Simulation summary

ZrHfSi2 in P21/m, on the lattice of ZrTiSi2
functional: RPBE
density of states within about 0.2 eV of the Fermi energy: 0.235 states/eV per atom

Ni2SeS in P-6m2, hexagonal, under +5.4% shear between [1-100] and [0001]
functional: GGA-PBE
remark: doubtful: the average over energy may be far from the value at the Fermi level itself, and can even change the other way
density of states within about 0.2 eV of the Fermi energy: 0.656 states/eV per atom

NbN in P6_3mc, hexagonal
functional: LDA
density of states within about 0.2 eV of the Fermi energy: 0.298 states/eV per atom
mean Fermi velocity ⟨vF⟩: 3.353 10⁵ m/s
Voigt–Reuss–Hill shear modulus: 47.05 GPa
Young's modulus (Voigt–Reuss–Hill average): 132.9 GPa
energy per atom referenced to the WC-type structure: 488.4 meV/atom
Voigt-Reuss-Hill Poisson ratio ν_VRH: 0.413
experiment: NbN (hexagonal epsilon, P63/mmc): shear modulus = 201 GPa (ceramic, 300 K, ultrasonic measurements); NbN (hexagonal epsilon-NbN, P63/mmc): Poisson's ratio = 0.272 (ceramic, 300 K, ultrasonic interferometry); NbN (ε, hexagonal, P63/mmc): Young's modulus = 483.4 GPa

Si2GeSn in R3m, +1% uniaxial strain along [0001]
functional: WC
density of states within about 0.2 eV of the Fermi energy: 0.080 states/eV per atom

GeSe2 in P-3m1, trigonal
functional: optB88-vdW
density of states within about 0.2 eV of the Fermi energy: 0.318 states/eV per atom
mean Fermi velocity ⟨vF⟩: 3.018 10⁵ m/s

HfTiSe4 in P-3m1, trigonal
functional: optB88-vdW
density of states within about 0.2 eV of the Fermi energy: 0.198 states/eV per atom

Rb2Zn3GeAs4 in C222, orthorhombic, (001) biaxial strain, ε = +2%
functional: PBE+D3
remark: doubtful
density of states within about 0.2 eV of the Fermi energy: 0.113 states/eV per atom

Cr6SiAs in Pm-3, cubic
functional: revPBE
remark: doubtful
density of states within about 0.2 eV of the Fermi energy: 0.733 states/eV per atom

GaSb3N4 in P-43m, cubic
functional: GGA-PBEsol
density of states within about 0.2 eV of the Fermi energy: 0.437 states/eV per atom

BaSrTa2O6 in P4/mmm, tetragonal
functional: GGA-PBEsol
density of states within about 0.2 eV of the Fermi energy: 0.244 states/eV per atom

NiZnGa4 in C2/m
functional: LAK
density of states within about 0.2 eV of the Fermi energy: 0.292 states/eV per atom

LiLaVAs2 in Pmmm, +2.4% biaxial strain in the (100) plane
functional: GGA-PBEsol
density of states within about 0.2 eV of the Fermi energy: 0.665 states/eV per atom
spin polarisation near the Fermi level: 26.23 %
largest local spin magnetic moment μ_spin: 1.788 Bohr magnetons
half-trace of the in-plane stress tensor (compression negative): 2.561 GPa

CsCl-type AuMg
functional: GGA-PBE
density of states within about 0.2 eV of the Fermi energy: 0.289 states/eV per atom

L10 FeNi in P4/mmm
functional: GGA-PBEsol
density of states within about 0.2 eV of the Fermi energy: 0.627 states/eV per atom
mean Fermi velocity ⟨vF⟩: 4.597 10⁵ m/s
spin polarisation near the Fermi level: -33.65 %
largest local spin magnetic moment μ_spin: 2.561 Bohr magnetons
experiment: Fe0.5Ni0.5 (alloy, Fm-3m): ordered moment = 2.54 μB (single crystal, for Fe, 300 K, disordered, neutron scattering)

Sc3In2Ga3 in P-6m2, hexagonal, -1% [0001] uniaxial strain
functional: LDA
density of states within about 0.2 eV of the Fermi energy: 0.843 states/eV per atom
total energy per atom referenced to zero strain: 0.649 meV/atom
tension-positive uniaxial stress: -1.211 GPa

Co2ZrSi6 in P-3m1, trigonal, biaxially strained by +2% in the (11-20) plane, cell otherwise fixed
functional: GGA-PBEsol
density of states within about 0.2 eV of the Fermi energy: 0.315 states/eV per atom
total energy per atom referenced to zero strain: 13.28 meV/atom
half-trace of the in-plane stress tensor (compression negative): 6.903 GPa

rock-salt LaAs in Fm-3m, cubic, +1% [111] uniaxial strain
functional: GGA-PBEsol
remark: doubtful
density of states within about 0.2 eV of the Fermi energy: 0.115 states/eV per atom

PtCoB2 in P2_1/m, monoclinic, in the FeCoB2 lattice
functional: GGA-PBEsol
density of states within about 0.2 eV of the Fermi energy: 0.509 states/eV per atom

SrCaTa2O6 in Amm2, orthorhombic
functional: rev-vdW-DF2
density of states within about 0.2 eV of the Fermi energy: 0.251 states/eV per atom

MgCu2-type SrAl2
functional: GGA-PBE
remark: doubtful
density of states within about 0.2 eV of the Fermi energy: 0.493 states/eV per atom

AsP2 in P2_1/m, monoclinic, in the SbP2 lattice
functional: LDA
density of states within about 0.2 eV of the Fermi energy: 0.323 states/eV per atom

Co3Pd3Ni2 in Pmm2, orthorhombic
functional: LDA
density of states within about 0.2 eV of the Fermi energy: 1.231 states/eV per atom
spin polarisation near the Fermi level: -74.49 %
largest local spin magnetic moment μ_spin: 1.814 Bohr magnetons

HfZrCN in R3m, rhombohedral, (10-10) biaxial strain, ε = -3.6%
functional: GGA-PBEsol
density of states within about 0.2 eV of the Fermi energy: 0.240 states/eV per atom
mean Fermi velocity ⟨vF⟩: 8.573 10⁵ m/s
total energy per atom referenced to zero strain: 59.13 meV/atom
half-trace of the in-plane stress tensor (compression negative): -22.83 GPa

HfWSi4 in Amm2
functional: r2SCAN+rVV10
density of states within about 0.2 eV of the Fermi energy: 0.508 states/eV per atom